Calculated properties

sodium lanthanum titanate (I-42m); PBE; cell volume per atom 11.8 Å^3/atom
Ag2PbGeSe4 (Ama2); r²SCAN; ρ 6.547 g/cm^3; nearest-neighbor distance averaged over all atoms 2.502 Å; unit-cell edge length a 10.55 Å; unit-cell edge length b 10.82 Å; c-axis lattice parameter 7.207 Å; Se-site bond distance averaged over the first neighbor shell 2.546 Å
In3Al2GaSe6, atomically thin sheet, isotropic in-plane strain of +0.75%; PBEsol+D3(BJ) (remark: doubtful); electron affinity 4.23 eV
Ga2AlN3 (P3m1); PBE; ρ 5.065 g/cm^3; nearest-neighbor distance averaged over all atoms 1.933 Å; unit-cell edge length a 3.182 Å; c-axis lattice parameter 7.795 Å; average of the 4 shortest interatomic distances from the N site 1.949 Å
metallic silver (R-3m); PBEsol; cell volume per atom 16.6 Å^3/atom; vs observed: Ag (Fm-3m): volume 16.87 Å³/atom (diffraction)
Au2BiAsO8 (C2), on the lattice of Au2SbAsO8; PBE; calculated direct band gap 1.166 eV
GaAlN2 (P3m1), P3m1 ordering, 33% unlike pairs; PBE; ΔE_f -0.93 eV atom⁻¹
cubic gallium(III) antimonide; PBEsol; unit-cell edge length a 6.112 Å; ρ 5.570 g/cm^3; nearest-neighbor distance averaged over all atoms 2.647 Å; vs observed: a = 6.096 Å (zincblende, 298 K), density 5.61 g/cm³ (300 K)
zinc-blende indium monoarsenide, uniaxial strain ∥ [001]: +2%; r²SCAN; cell volume per atom 28.7 Å^3/atom; vs observed: unstrained InAs (F-43m): volume 27.79 Å³/atom (diffraction)
rock-salt columbium carbide; revPBE; density of states at the Fermi level 0.382 states/eV per atom; average band velocity magnitude at E_F 7.906 10⁵ m/s
Pb2CoVO6 (Pmm2); RPBE; maximum local spin moment 2.832 Bohr magnetons
delafossite PdCoO2 (R-3m), uniaxial strain ∥ [1-100]: -1.5%; PBEsol (remark: doubtful); density of states N(E) averaged over approximately E_F ± 0.2 eV 0.164 states/eV per atom
GaAlSb2 (R3m); PET-OMat-S (machine-learned potential); G_H 29.05 GPa; Young's modulus (Voigt–Reuss–Hill average) 72.51 GPa; C11 91.70 GPa; C12 28.60 GPa; C13 23.31 GPa; C33 97.65 GPa
Cd2HgZnSe4 (Cm); LDA (remark: doubtful: it includes the strain energy of another functional's geometry); ΔE_f -0.40 eV atom⁻¹
Zr2GeSiO8 (I-4), uniaxial strain ∥ [100]: -0.8%; HSE06@PBE; calculated direct band gap 6.241 eV
Ni2Au3Al3 (P4mm); PBEsol; ΔE_f -0.33 eV atom⁻¹
Hf2ZrSiO8 (P-4m2), using the Hf2ZrTiO8 cell parameters; PBE; calculated direct band gap 1.509 eV
TiVO4 (Cmmm), uniaxial strain ∥ [001]: -0.5%; PBEsol; magnetic moment 0.17 μB/atom
Mo4SSe7 (P3m1), -0.8% biaxial strain in the (0001) plane; GFN1-xTB (tight binding) (remark: doubtful: it relaxed to a cell whose proportions differ from the given one's by over 8%); CBM effective mass 0.91 m₀
Ge2STe (Cm), uniaxial strain ∥ [100]: -2.4%; PBE; cell volume per atom 24.4 Å^3/atom
thortveitite-type indium digermanate, uniaxial strain ∥ [010]: -1%; rev-vdW-DF2; CBM effective mass 0.23 m₀
PtIrSi (F-43m); MACE-MPA-0 (machine-learned potential); lowest optical phonon frequency at Γ (imaginary shown as negative) 177.4 1/cm
CdZn4S5 (R3m), uniaxial strain ∥ [0001]: +2%; LDA; calculated band-gap energy 1.48 eV; vs observed: CdZn4S5 (alloy, F-43m): band gap 3.25 eV (film, 190 nm, optical absorption)
Sr2FeTeO6 (Fm-3m); PBE (remark: doubtful); density of states N(E) averaged over approximately E_F ± 0.2 eV 0.253 states/eV per atom; spin polarization near E_F -90.08 %